Computed values

rock-salt LiCl (Fm-3m), +2% biaxial strain in the (001) plane by PBEsol (remark: without LO-TO splitting) => maximum zone-center phonon frequency (no LO-TO splitting) 240 cm-1 [observed: LiCl (Fm-3m): highest zone-centre phonon 201 cm⁻¹ (film, far-infrared transmission)]
FeCl3, sheet by revTPSS => calculated smallest valence-to-conduction band gap at the same k-point 0.960 eV
Ni2Pt2GeSi3 (Pm), +1.6% uniaxial strain along [010] by r2SCAN => calculated energy gap 0.00 eV
TaAlAs (C2, monoclinic) by PET-OMat-S (machine-learned potential) => compression modulus 137 GPa
ScAsO4 (I-4) by PBEsol => formation energy -2.15 eV atom⁻¹
MgZnSe2 (Cm) by LDA => effective mass of electrons 0.13 m_e
TaMn3Zn4 (Cmmm, orthorhombic) by PBEsol => longest center-to-vertex distance in the Ta coordination polyhedron 2.777 Å
Li16Nb2N8O (R-3), +1.6% biaxial strain in the (0001) plane by PBE (remark: doubtful) => directionally averaged hole effective mass (harmonic mean) 2.708 m_e
Cs2ZrCl3Br3 (R3m), at 3 GPa by r2SCAN => mean atomic volume 29.8 Å³ per atom
Ba3HfZr2O9 (P4/mmm, tetragonal) by SevenNet-l3i5 (machine-learned potential) => mean atomic volume 15.2 Å³ per atom
Bi4SeTe5, freestanding sheet, +2% uniaxial strain along the shortest lattice vector, other dimensions fixed by PBEsol+D3 (remark: doubtful) => electron affinity (EA) 4.90 eV
Pt5CdAs (P4/mmm, tetragonal) by LDA (remark: doubtful: it includes the strain energy of another functional's geometry) => formation energy -0.16 eV atom⁻¹
Hf2Zr3S10 (R-3m, rhombohedral) by PBE => mean atomic volume 20.3 Å³ per atom
YPd2Si2 (I4/mmm), on the lattice of YNi2Si2 by r2SCAN => electronic density of states near the Fermi level (within about 0.2 eV) 0.398 states/eV per atom
Li2SbAsO6 (R3, rhombohedral) by r2SCAN => mean atomic volume 10.3 Å³ per atom
GaBN2 (P3m1, trigonal) by PET-OMat-S (machine-learned potential) => mean atomic volume 8.8 Å³ per atom
PMnO3 (P4mm, tetragonal) by PBE (remark: not the ground state) => maximum site-projected spin moment 3.846 μ_B
Pb4SSeTe2 (Pmm2, orthorhombic), (010) in-plane biaxial strain of +0.8% by PET-OMAD-S (machine-learned potential) => mean atomic volume 30.7 Å³ per atom
FeCo6Pt (P4/mmm, tetragonal), (110) in-plane biaxial strain of -1.5% by PBEsol => lattice strain Δd/d0 of the (110) planes 1.142 %
HfZr6VN8 (P2/m, monoclinic) by PET-OMat-S (machine-learned potential) => Hill shear modulus 129.2 GPa, Hill Young's modulus EH 328.0 GPa, Voigt-Reuss-Hill Poisson ratio ν_VRH 0.270, longitudinal wave speed cL in a polycrystal 7.216 km/s, polycrystalline transverse sound velocity 4.052 km/s, Debye temperature from elastic wave velocities 590.9 K
Mo3ReS8 (P-6m2, hexagonal), pressure: 1 GPa by PBE+D3(BJ) => (V − V0)/V0 -1.812 %
baddeleyite-type hafnium oxide by GLLB-SC => effective mass of electrons 1.42 m_e
Hf3Nb5C2N6 (Amm2, orthorhombic) by PBEsol => electronic density of states near the Fermi level (within about 0.4 eV) 0.334 states/eV per atom
MgFeO3 (R-3, rhombohedral), (0001) biaxial strain, ε∥ = +4.5%, ε⊥ = 0 by r²SCAN+rVV10 => calculated energy gap 0.00 eV